Formula, Symmetry, System, experiment, Functional, Volume [Å³/atom]
BaAg2SiSe4, I-42m, -, -, HSE06 hybrid DFT, 26
monoclinic NiAu2, #12, 16 GPa, -, EAM (force field), 14
monoclinic C10H8N6, #4, 1 GPa, "C10H8N6 (P21) at ambient pressure: volume 10.59 Å³/atom (172 K, diffraction)", r2SCAN+D3(BJ), 10
C6H11AuCl2S3, P212121, -1% uniaxial strain along [001], "unstrained C6H11AuCl2S3 (P212121): volume 12.50 Å³/atom (173 K, diffraction)", r2SCAN+D3(BJ), 12
cubic Ta3Zn, #223, -, -, HSE06 hybrid DFT, 17
monoclinic TiSn2S4Se2, #12, -, -, r2SCAN+rVV10, 23
orthorhombic Ti5Ga, #65, -, -, DFT (PBEsol), 16
brookite TiO2, Pbca, -, volume 10.72 Å³/atom (diffraction), GFN1-xTB (tight binding), 10
Pb4SbBr5, C2/m, -, -, r2SCAN meta-GGA, 37
triclinic C15Bi2O15W3, #2, 1 GPa, C15Bi2O15W3 (P-1) at ambient pressure: volume 17.61 Å³/atom (diffraction), r2SCAN+rVV10, 16
trigonal ScCsMo2O8, #164, -, -, DFT (PBEsol), 20
CuGeOS, P4/nmm, -, -, rev-vdW-DF2, 18
monoclinic Ba5Mg, #12, -, -, HISS, 60
orthorhombic TiNbAl6, #67, 8 GPa, -, r2SCAN meta-GGA, 15
orthorhombic YZrNO2, #24, 8 GPa, -, DFT (PBEsol), 13
Mg2Pt9Ru, P4/mmm, -, -, HSE06 hybrid DFT, 15